DFT results

Al1 Ga3 O6 in Cm (uniaxial strain ∥ [010]: +1.6%) was studied in PBEsol+D3, where its calculated band gap equals 2.23 eV. In the lab, Al0.5Ga1.5O3 (alloy, monoclinic beta, C2/m) shows a band gap of 5.15 eV (film, XPS energy loss onset).
Within GGA-PBEsol, a sheet of W3Se5S (+0.5% biaxial strain in its plane) is found to have a calculated band gap of 1.67 eV.
alpha-quartz silicon dioxide in P3221 was studied in HSE06@PBE, where its calculated band gap equals 7.53 eV. In experiments on SiO2 (P3221), the band gap is 9.0 eV (quartz, approximate).
Within GW (G₀W₀@PBE), scandium niobate in P-4m2 is found to have a calculated band gap of 2.96 eV. Measurements on ScNbO4 (monoclinic wolframite-type, P2/c) find a band gap of 4.8 eV (powder, UV-vis diffuse reflectance).
Al1 N3 Sc2 in P-3m1 was studied in DFT-LDA, where its calculated band gap equals 0.27 eV.
Se8 Si1 Sn3 in P-3m1 (biaxially strained by -1.5% in the (0001) plane) was studied in GLLB-SC, where its calculated band gap equals 0.84 eV.
Within PBE+D3(BJ), Pb2 Pd1 in I4/mmm is found to have a calculated band gap of 0.00 eV. Measurements on Pb2 Pd1 (I4/mcm) find a band gap of 0 eV (a metal, no gap).
Fe4 Ta1 Y1 in P-6m2 (without spin polarization) was studied in DFT-LDA, where its calculated band gap equals 0.00 eV.
Within SCAN, Al2 Hf1 O6 Sr1 in R32 is found to have a calculated band gap of 4.23 eV.
monoclinic trinickel tetraselenide was studied in DFT-LDA, where its calculated band gap equals 0.00 eV. In the lab, it shows a band gap of 0 eV (metallic, no gap).
PbCdI4 in P3m1 (+2.4% biaxial strain in the (0001) plane) was studied in HSEsol (remark: doubtful: the step to a band edge, which was taken from another method's bands, may not hold here), where its calculated band gap equals 2.78 eV.
In1 N3 Sc1 Y1 in Imm2 was studied in DFT-LDA, where its calculated band gap equals 1.05 eV.